WNbS3Te in P-6m2 (-0.8% uniaxial strain along [11-20]) was studied in PBE+D3(BJ), where its average DOS within approximately ±0.4 eV of the Fermi level equals 0.390 states/eV per atom, its elastic strain energy equals 0.651 meV atom⁻¹ and its uniaxial tensile stress (negative in compression) equals -1.283 GPa.
Within HSE06@PBE, a two-dimensional (2D) nanosheet of Sn2SO (remark: doubtful) is found to have an electron affinity (EA) of 3.38 eV.
Cs4MgAs2Cl12 in R-3m (+1% biaxial strain in the (10-10) plane) was studied in MACE-MPA-0 (machine-learned potential), where its elastic strain energy equals 0.521 meV atom⁻¹ and its avg. in-plane stress (+ = tension) equals 0.256 GPa.
Within r2SCAN, Ti4Nb2CN in P-3m1, no. 164 is found to have a calculated E_g of 0.00 eV.
Within PBEsol, Mg4SSeTe2 in Pm (Pm order with 46% unlike pairs) is found to have a lattice constant a of 7.015 angstrom, a b-axis lattice constant of 4.331 angstrom, a unit cell dimension c of 7.510 angstrom, a ρ of 3.373 g cm⁻³ and an average nearest-neighbor distance of 2.565 angstrom.
MnFePtNi9 in P4mm, no. 99 was studied in PBEsol (remark: doubtful: it includes the strain energy of another functional's geometry), where its formation energy from the elements equals -0.06 eV per atom.
ZnLa2P2Te in P-6m2 (-0.75% biaxial strain in the (0001) plane) was studied in PET-MAD-S 1.6 (machine-learned potential), where its softest optical mode frequency at q = 0 (negative if unstable) equals 33.15 cm^-1.
AgGaSeTe in Cm, no. 8 (-2.4% uniaxial strain along [001]) was studied in LDA, where its average DOS within approximately ±0.2 eV of the Fermi level equals 0.418 states/eV per atom, its mean magnitude of the group velocity on the Fermi surface equals 6.856 10⁵ m/s, its elastic strain energy equals 1.816 meV atom⁻¹ and its uniaxial tensile stress (negative in compression) equals -1.000 GPa.
A15 niobium-tin in Pm-3n, no. 223 (at 3 GPa) was studied in WC, where its average DOS within approximately ±0.2 eV of the Fermi level equals 1.427 states/eV per atom.
Within PBE+D3(BJ), 3R-tantalum disulfide is found to have an elastic stiffness c13 of 7.25 GPa, an elastic stiffness c33 of 61.09 GPa, an elastic stiffness c44 of 14.32 GPa and a Poisson's ratio from the Hill-averaged bulk and shear moduli of 0.246.
Within PBEsol, NaNbO2S in P4/mmm, no. 123 (at 20 GPa) is found to have an average volume per atom of 13.6 Å³/atom.
Within RPBE, RuSi2 in Fm-3m, no. 225 (on the lattice of CoSi2) is found to have an average DOS within approximately ±0.2 eV of the Fermi level of 0.613 states/eV per atom and a mean magnitude of the group velocity on the Fermi surface of 6.436 10⁵ m/s.
Within PBE, PbSn4Se5 in I4/mmm, no. 139 (+2.4% uniaxial strain along [100]) is found to have a calculated E_g of 0.00 eV.
HgBa2CuO4 in P4/mmm, no. 123 (+3% biaxial strain in the (001) plane) was studied in LDA, where its softest optical mode frequency at q = 0 (negative if unstable) equals 56.97 cm^-1.
Within r2SCAN, ordered Hf0.25Ti0.75Si2 in Amm2, no. 38 is found to have an average DOS within approximately ±0.4 eV of the Fermi level of 0.254 states/eV per atom.
Cd2SnS2Te in Imm2, no. 44 was studied in PBEsol, where its average DOS within approximately ±0.2 eV of the Fermi level equals 0.193 states/eV per atom.
Within SevenNet-0 (machine-learned potential), Hf5TaN6 in Amm2, no. 38 is found to have a formation energy from the elements of -1.66 eV per atom.
Within PBE, A15 V3Pt in Pm-3n, no. 223 (-1.5% biaxial strain in the (110) plane) is found to have a ρ of 10.55 g cm⁻³, an average nearest-neighbor distance of 2.454 angstrom, a shortest Pt–neighbor distance in the first coordination shell of 2.659 angstrom, a d_max from Pt to its first coordination shell of 2.706 angstrom and a relative change in the (110) interplanar spacing of 1.388 %.
Within SCAN, LuInO3 in R-3c, no. 167 is found to have a harmonic mean of the directional hole effective masses of 0.798 m_e.
Within PBEsol, CuY3S3TeSe in P-6 (remark: doubtful) is found to have a harmonic mean of the directional hole effective masses of 0.790 m_e.
ordered Mg0.2Cd0.8O in Cm, no. 8 (-1% uniaxial strain along [010]) was studied in PET-OMAD-S+D3(BJ) (machine-learned potential), where its average volume per atom equals 14.9 Å³/atom.
TaNbCN in P63mc, no. 186 was studied in PET-OMat-S (machine-learned potential), where its formation energy from the elements equals -0.82 eV per atom.
Within PBEsol, CsCl-type nickel monoaluminide (+3.6% uniaxial strain along [001], other dimensions held) is found to have an average nearest-neighbor distance of 2.509 angstrom, a shortest Al–neighbor distance in the first coordination shell of 2.509 angstrom and a d_max from Al to its first coordination shell of 2.509 angstrom.
Fe6GaBi in P-6m2, no. 187 (spins alternating (0001) planes) was studied in PBE, where its magnetic moment per atom equals 0.03 μ_B/atom.
potassium tetrafluoromanganate(II) (K2MnF4) in I4/mmm, no. 139 was studied in PBEsol+U, where its maximum spin magnetic moment on a single atom equals 4.625 μ_B. In the lab, it shows an ordered moment of 4.54 μB (K2NiF4 type, single crystal, for Mn, 4.2 K, neutron scattering).
sodium thiophosphate (Na3PS4) in I-43m, no. 217 (+4.5% uniaxial strain along [111]) was studied in PBEsol, where its softest optical mode frequency at q = 0 (negative if unstable) equals 74.57 cm^-1, its direction-averaged optical dielectric constant equals 4.359, its mean long-wavelength refractive index equals 2.088 and its birefringence n_∥ − n_⊥ relative to the optic axis equals -0.017.
fluorite-type nickel disilicide (-2% uniaxial strain along [001]) was studied in PBEsol, where its ρ equals 4.896 g cm⁻³, its average nearest-neighbor distance equals 2.331 angstrom, its shortest Si–neighbor distance in the first coordination shell equals 2.331 angstrom, its d_max from Si to its first coordination shell equals 2.331 angstrom and its ⟨ε_⊥⟩ equals 0.821 %. In the lab, unstrained NiSi2 (cubic, Fm-3m) shows a density of 4.89 g/cm³.
Within PBEsol, Fe2Co3Ni3 in Pmc21, no. 26 (+5.4% shear strain between [001] and [010]) is found to have an average nearest-neighbor distance of 2.427 angstrom, a shortest Co–neighbor distance in the first coordination shell of 2.411 angstrom and a d_max from Co to its first coordination shell of 2.513 angstrom.
Within optB88-vdW, GaInO3 in R3c, no. 161 is found to have an electron effective mass of 0.17 m_e.
Within r2SCAN, SrPbTi2O6 in I-42m (on the lattice of SrPbSn2O6) is found to have an average nearest-neighbor distance of 2.190 angstrom and an average nearest-neighbor distance at the 6-coordinate Ti site of 2.033 angstrom.
Within PBE, LuCr4Si8 in I4/mmm, no. 139 is found to have an average volume per atom of 13.2 Å³/atom.
Within revTPSS, orthorhombic magnesium silicon nitride is found to have a calculated min. direct gap of 4.514 eV. In the lab, MgSiN2 (Pna21) shows a smallest direct gap of 6.35 eV (film, optical transmittance).